DFT results

[r2SCAN] ZrSn3S8 (space group R-3m): bulk modulus B = 43 GPa
[SevenNet-l3i5 (machine-learned potential)] Cs2RbI3 (space group I4/mmm): bulk modulus B = 8 GPa
[PBE] bcc iron: bulk modulus B = 188 GPa [observed: bulk modulus = 160 GPa (bcc)]
[PBEsol] InRuSn4 (space group I4/mcm): bulk modulus B = 76 GPa
[MACE-MPA-0 (machine-learned potential)] Mg2Cu3O5 (space group Imm2): bulk modulus B = 115 GPa
[PET-OMAD-S (machine-learned potential)] delta-niobium nitride: bulk modulus B = 351 GPa [observed: bulk modulus = 319 GPa (on a polycrystal)]
[Stillinger-Weber (force field)] ordered ZnS0.5Te0.5 (space group P3m1): bulk modulus B = 95 GPa
[PET-OMat-S (machine-learned potential)] ordered Sn0.25Si0.75 (space group Cmcm): bulk modulus B = 69 GPa
[MACE-MPA-0 (machine-learned potential)] Li4Ag2ZnSn (space group R3m): bulk modulus B = 41 GPa
[PET-OMat-S (machine-learned potential)] Fe2Pt3Co3 (space group P-4m2): bulk modulus B = 34 GPa
[PBE] gallium bismuthide (space group R-3m): bulk modulus B = 40 GPa
[PET-MAD-S 1.6 (machine-learned potential)] diindium pentatelluride (space group I4/m): bulk modulus B = 16 GPa
[PET-OMat-S (machine-learned potential)] VPtSi (space group F-43m): bulk modulus B = 169 GPa
[PBE] Sc2GeSiO7 (space group Cm): bulk modulus B = 144 GPa
[MACE-MPA-0 (machine-learned potential)] Ru2CSi (space group P21): bulk modulus B = 150 GPa
[LDA] In3PAs2 (space group Imm2): bulk modulus B = 63 GPa
[EAM (force field)] Fe2CoPd (space group P4/mmm): bulk modulus B = 156 GPa
[SevenNet-0 (machine-learned potential)] Ba4ZrSn3O12 (space group Im-3m): bulk modulus B = 142 GPa
[r2SCAN] simple cubic antimony: bulk modulus B = 60 GPa [observed: Sb (R-3m): bulk modulus = 39.7 GPa]
[PBE] hcp Al (space group P63/mmc), started as hcp: bulk modulus B = 75 GPa [observed: Al (Fm-3m): bulk modulus = 70 GPa (typical value)]
[PET-OMAD-S (machine-learned potential)] SnGe9 (space group Cm): bulk modulus B = 59 GPa
[PET-OMat-S (machine-learned potential)] Ga5AlP5Sb (space group P3m1): bulk modulus B = 68 GPa
[LDA] sphalerite-type cadmium telluride, on the lattice of HgTe: bulk modulus B = 44 GPa [observed: unstrained CdTe (F-43m): bulk modulus = 43.7 GPa]
[PBE] copper indium telluride (space group P4/mmm): bulk modulus B = 53 GPa [observed: CuInTe2 (I-42d): bulk modulus = 36 GPa]
[PBEsol] LiC (space group Immm): bulk modulus B = 44 GPa [observed: bulk modulus = 39 GPa (powder, synchrotron XRD in a diamond anvil cell)]
[MACE-MPA-0 (machine-learned potential)] SrFe2HfO6 (space group R3): bulk modulus B = 138 GPa
[PBE] CuPt-ordered Ga2AsSb (space group R3m): bulk modulus B = 51 GPa
[PET-OMat-S (machine-learned potential)] V4WCN4 (space group P3m1): bulk modulus B = 335 GPa
[MACE-MPA-0 (machine-learned potential)] antiperovskite Sr3PbO: bulk modulus B = 45 GPa
[PET-OMAD-S (machine-learned potential)] YGaAlN3 (space group P1): bulk modulus B = 161 GPa
[PET-OMat-S (machine-learned potential)] La2CoO4 (space group I4/mmm): bulk modulus B = 102 GPa
[r2SCAN] Al2AsBi (space group P-4m2): bulk modulus B = 58 GPa